When IrPCl2 (space group P3m1) is calculated with r2SCAN+rVV10, the ratio of bulk to shear moduli (K/G) is 2.14, the speed of longitudinal sound waves is 3.46 km/s, the transverse wave speed cT is 1.86 km/s, the Debye sound velocity vD is 2.07 km/s, the Debye temperature (ΘD) is 227 K and the minimum lattice contribution to the thermal conductivity is 0.54 W/m·K. We ran r2SCAN+U on BaCaVF7 (space group P21/c) and found that its ratio of bulk to shear moduli (K/G) is 2.41, its speed of longitudinal sound waves is 4.58 km/s, its transverse wave speed cT is 2.37 km/s, its Debye sound velocity vD is 2.65 km/s, its Debye temperature (ΘD) is 325 K and its minimum lattice contribution to the thermal conductivity is 0.88 W/m·K. We ran DFT-r2SCAN on RuWV2 (space group Fm-3m) (remark: metallic, and in good metals electrons carry most of the heat) and found that its ratio of bulk to shear moduli (K/G) is 2.10, its speed of longitudinal sound waves is 6.16 km/s, its transverse wave speed cT is 3.33 km/s, its Debye sound velocity vD is 3.71 km/s, its Debye temperature (ΘD) is 460 K and its minimum lattice contribution to the thermal conductivity is 1.2 W/m·K. We ran r2SCAN+rVV10 on calcium monocarbide (space group C2/m) (remark: metallic, and in good metals electrons carry most of the heat) and found that its ratio of bulk to shear moduli (K/G) is 2.35, its speed of longitudinal sound waves is 5.06 km/s, its transverse wave speed cT is 2.64 km/s, its Debye sound velocity vD is 2.95 km/s, its Debye temperature (ΘD) is 312 K and its minimum lattice contribution to the thermal conductivity is 0.73 W/m·K. We ran DFT-r2SCAN on Ti2ZrTe (space group Cmcm) (remark: metallic, and in good metals electrons carry most of the heat) and found that its ratio of bulk to shear moduli (K/G) is 3.67, its speed of longitudinal sound waves is 4.88 km/s, its transverse wave speed cT is 2.18 km/s, its Debye sound velocity vD is 2.46 km/s, its Debye temperature (ΘD) is 271 K and its minimum lattice contribution to the thermal conductivity is 0.70 W/m·K. When Pd4ZrMg5 (space group P4/mmm) is calculated with DFT-r2SCAN (remark: metallic, and in good metals electrons carry most of the heat), the ratio of bulk to shear moduli (K/G) is 2.99, the speed of longitudinal sound waves is 4.60 km/s, the transverse wave speed cT is 2.21 km/s, the Debye sound velocity vD is 2.49 km/s, the Debye temperature (ΘD) is 288 K and the minimum lattice contribution to the thermal conductivity is 0.76 W/m·K. When MnIr3 (space group I4/mmm) is calculated with DFT-r2SCAN (remark: metallic, and in good metals electrons carry most of the heat), the ratio of bulk to shear moduli (K/G) is 1.70, the speed of longitudinal sound waves is 5.21 km/s, the transverse wave speed cT is 2.99 km/s, the Debye sound velocity vD is 3.32 km/s, the Debye temperature (ΘD) is 411 K and the minimum lattice contribution to the thermal conductivity is 1.1 W/m·K. We ran DFT-r2SCAN on filled skutterudite Ru4LaSb12 (remark: metallic, and in good metals electrons carry most of the heat) and found that its ratio of bulk to shear moduli (K/G) is 1.84, its speed of longitudinal sound waves is 4.69 km/s, its transverse wave speed cT is 2.63 km/s, its Debye sound velocity vD is 2.93 km/s, its Debye temperature (ΘD) is 302 K and its minimum lattice contribution to the thermal conductivity is 0.67 W/m·K. Experimentally, it has a Debye temperature of 275 K (single crystal, calorimetric, relaxation calorimetry).